According to mTASK, SrCa2Cr3Ni3P6 [F222] (under 3 GPa pressure) has a density of states N(E) averaged over approximately E_F ± 0.4 eV of 0.506 states/eV per atom. According to revPBE0, Rb4CuAgP2 [C2/m] (C2/m-ordered, unlike-pair fraction 33%) (remark: doubtful: it includes the strain energy of another functional's geometry) has a relative energy taking the C2/m atomic ordering with 100% unlike-species pairs as zero of 0.581 meV per atom. At the DFT (PBEsol) level, TiCo [P4/mmm] (constrained to the TiIr lattice) shows a magnetic moment per atom of 0.00 μ_B/atom. At the PBEsol+DMFT level, Hf4ZrMn5 [P4/mmm] shows a maximum long-time d-shell magnetic moment in the paramagnetic phase of 1.698 μ_B, a max. instantaneous d moment of 2.551 μ_B and a quasiparticle mass renormalization of 2.347. According to rVV10, C10H4Cl5NO2S [P-1] has an atomic volume of 14.8 Å³/atom. Experiment gives it a volume of 15.86 Å³/atom (294 K, diffraction). According to HSE06+D3, In3Al3Se2Te4 [Cm] ((001)-plane biaxial strain: -0.5%) has an atomic volume of 32.1 Å³/atom. At the r2SCAN meta-GGA level, Co3CuAl4 [Pmmm] shows a magnetic moment per atom of 0.27 μ_B/atom. According to SevenNet-l3i5 (machine-learned potential), LiFe2B2 [I4/mmm] has a Voigt–Reuss–Hill shear modulus of 53.16 GPa, an E_VRH of 143.4 GPa, a maximum zone-centre vibrational frequency of the computational cell of 956.1 cm^-1 and a Poisson's ratio (Voigt–Reuss–Hill average) of 0.349. At the MS0 level, GaAlBSb3 [Cm] shows an E_f of 0.08 eV/atom. At the HSE06 hybrid DFT level, Cu4ZnCdGe2S2Se6 [Cm] shows a minimum first-shell coordination distance d_min of Zn of 2.419 Å and a maximum first-shell bond length around zinc of 2.530 Å. According to PET-OMat-S (machine-learned potential), Zr2Ta2NbNi [C2/m] has a lowest Γ-point phonon frequency excluding acoustic modes (imaginary reported as negative) of 47.79 cm^-1. At the MACE-MPA-0 (machine-learned potential) level, Mo4CoNi3Si4 [Pm] (remark: without LO-TO splitting) shows an ω_max(Γ) of 364 cm^-1. According to BEEF-vdW, beta-CsPbBr3 has a m_h* (harmonic average over directions) of 0.250 m₀. Experimentally, CsPbBr3 (Pnma) has a hole mass of 0.24 m_e (single crystal, angle-resolved photoelectron spectroscopy). At the DFT-LDA level, Ta2IrAl3 [P63/mmc] (remark: doubtful: it includes the strain energy of another functional's geometry) shows an E_f of -0.56 eV/atom. At the HISS level, Mn2CoS2O4 [Cm] (-1.6% uniaxial strain parallel to [010]) shows a calculated E_g of 0.00 eV. At the DFT (PBEsol) level, Rb2MgF2I2 [I4/mmm] shows a Voigt–Reuss–Hill shear modulus of 9.04 GPa, an E_VRH of 23.46 GPa, an elastic stiffness coefficient c11 of 35.81 GPa, an elastic stiffness coefficient c12 of 33.52 GPa and an elastic stiffness coefficient c13 of 7.13 GPa.